| compound | symmetry | system | functional | remark | result | measured |
|---|---|---|---|---|---|---|
| CoNiSi4(100) slab | C2/m, no. 12 | thickness t = 12.4 Å | LDA | - | DOS within ~0.2 eV of EF 0.274 states/eV per atom | - |
| ordered PbZr0.5Ti0.5O3 | I4mm, no. 107 | substitutional F impurity at the O site (F_O) (site 2 of 3), 1/18 substitution | LAK | - | calculated width of the largest electronic gap close to EF 2.792 eV; calculated E_LUMO − E_HOMO 0.000 eV | - |
| AgInSSe | R3m, no. 160 | substitutional Bi impurity at the S site (Bi_S), 1/7 substitution | PBEsol | - | energy of substitution 1.6 eV | - |
| nickeline (NiAs) | P63/mmc | neutral Ni-on-As antisite, 32-atom cell, Ni-rich | MACE-MPA-0 (machine-learned potential) | - | energy of formation 0.9 eV | - |
| Mn2TiSnO6 | R3, no. 146 | substitutional Bi impurity at the Ti site (Bi_Ti), 1/4 substitution | r²SCAN | - | total spin moment per cell 1 μB; largest on-site spin moment 4.146 μB | - |
| rutile tin dioxide(001) slab | P42/mnm, no. 136 | thickness t = 6.4 Å | LDA | - | electron affinity (EA) 6.5 eV | SnO2 (P42/mnm): electron affinity = 4.8 eV |
| ordered In0.5Ga0.5As0.5Sb0.5(11-20) slab | R3m, no. 160 | thickness t = 4.4 Å | PET-OMAD-S (machine-learned potential) | - | specific surface energy 0.4 J/m2 | - |
| ordered In0.2Ga0.8As(11-20) slab | R3m, no. 160 | thickness t = 6.1 Å | LDA | doubtful: it includes the strain energy of another functional's geometry | specific surface energy 0.8 J/m2 | - |
| CdSnS3(11-20) slab | R-3, no. 148 | thickness t = 9.9 Å | PBE | - | ionization energy 6.4 eV | - |
| NiAl2 | P-3m1, no. 164 | substitutional Cd impurity at the Al site (Cd_Al), 25% Cd-doped | LDA | - | DOS within ~0.4 eV of EF 0.490 states/eV per atom | - |
| W6PS5Se6 | - | isolated sheet, middle pair | PBEsol | doubtful: the moment doesn't fit the electron count, so bands are partly filled on this k-mesh | total spin moment per cell 1.004 μB; largest on-site spin moment 0.064 μB | - |
| CoNi2Al3(010) slab | Cmmm, no. 65 | thickness t = 18.4 Å | PBE | - | DOS within ~0.2 eV of EF 0.571 states/eV per atom; spin polarization near EF -3.47 %; largest on-site spin moment 0.355 μB | - |
| In2AgSn(110) slab | P4/mmm, no. 123 | thickness t = 4.7 Å | PBE | - | mean NN distance 3.070 Å; slab thickness d between the centres of the outermost atoms 2.719 Å; minimum distance between any two atoms 3.046 Å | - |
| WTaTe4 | P-6m2, no. 187 | - | PBEsol | - | DOS within ~0.4 eV of EF 0.436 states/eV per atom | - |
| Cs4Sn3PbBr12 | Im-3m, no. 229 | - | PET-OMat-S+D3(BJ) (machine-learned potential) | - | bulk elastic modulus 21 GPa | - |
| WSSe | R3m, no. 160 | isolated sheet, 5 monolayers | PBE | - | calculated bandgap 0.0 eV | WSSe (R3m): optical gap = 1.77 eV (film, 1 layer, 295 K, micro-photoluminescence peak) |
| TiNbSi2 | Cmmm | (010) surface, 9.0 Å film | PBEsol | - | work function φ 3.9 eV | - |
| K4ZnP2 | R-3m | (11-20) surface, 8.5 Å film | LAK | - | calculated bandgap 0.5 eV | - |
| Fe3Al2Si3(100) slab | P-1, no. 2 | thickness t = 8.4 Å | CHGNet 0.3.0 (machine-learned potential) | - | specific surface energy 1.4 J/m2 | - |
| platinum disulfide | P-3m1, no. 164 | isolated sheet, 3 monolayers | PBE | - | ionization energy 5.4 eV | - |
| WMoC(010) slab | Pna21, no. 33 | thickness t = 12.2 Å | r²SCAN | - | DOS within ~0.2 eV of EF 0.549 states/eV per atom | - |
| rock-salt lithium hydride | - | substitutional Hg impurity at the Li site (Hg_Li), 1/27 substitution | PBEsol | doubtful | total spin moment per cell 0.926 μB | - |
| Al3Ag(111) slab | Pm-3m, no. 221 | thickness t = 4.7 Å | revPBE | - | calculated bandgap 0.0 eV | - |
| orthorhombic magnesium silicon nitride | - | substitutional Al impurity at the Si site (Al_Si), 12.5% Al-doped | PBEsol | - | unit cell dimension a 5.338 Å; unit cell dimension b 6.475 Å; c 5.005 Å; average distance from the impurity site to the 4 nearest atoms 1.864 Å; relative change in volume per atom 1.476 % | - |
| Ta2VC3(010) slab | Immm, no. 71 | thickness t = 6.5 Å | PBEsol | - | mean NN distance 2.095 Å; slab thickness d between the centres of the outermost atoms 4.487 Å; minimum distance between any two atoms 1.967 Å | - |
| ordered Ta0.75Nb0.25C | Pm-3m, no. 221 | neutral Nb vacancy defect (Vac_Nb), 32 atoms per supercell | PBE | doubtful: the k-mesh, or the interpolation on it, may be too coarse | DOS within ~0.4 eV of EF 0.331 states/eV per atom | - |
| ordered GaSb0.5P0.5 | P-4m2, no. 115 | - | PBEsol | - | Hill-averaged shear modulus GH 38.77 GPa; VRH-averaged elastic modulus E 96.90 GPa; energy of mixing ΔE_mix (reference states: GaP and GaSb, both in space group F-43m) 72.13 meV atom⁻¹; Poisson's ratio from the Hill-averaged bulk and shear moduli 0.250; longitudinal sound velocity vl (polycrystalline) 4.801 km/s; transverse acoustic velocity vT in polycrystalline form 2.773 km/s | - |
| NaCl-type strontium telluride(110) slab | - | thickness t = 9.5 Å | HSE06+D3(BJ) | - | calculated bandgap 2.5 eV | bulk SrTe (Fm-3m): smallest direct gap = 3.6 eV (optical spectroscopy) |
| zinc-blende GaAs | F-43m | - | PBEsol | - | longitudinal sound velocity vl (polycrystalline) 4.924 km/s; transverse acoustic velocity vT in polycrystalline form 2.829 km/s; elastic Debye temperature θD 328.8 K | longitudinal speed of sound = 5.24 km/s, transverse speed of sound = 3.35 km/s (single crystal, 300 K, piezoelectrically active shear mode), Debye temperature = 345 K (cubic, 300 K) |
| CoCu(11-20) slab | R-3m, no. 166 | thickness t = 4.9 Å | PBEsol | - | work function φ 4.5 eV | - |
| germanium nitride | I-43d, no. 220 | substitutional C impurity at the N site (C_N), 1/16 substitution | PBE | - | total spin moment per cell 1 μB; largest on-site spin moment 0.237 μB | - |
| ordered CoGe0.5Si0.5(001) slab | P21, no. 4 | thickness t = 4.5 Å | PBE | doubtful: it includes the strain energy of another functional's geometry | specific surface energy 1.7 J/m2 | - |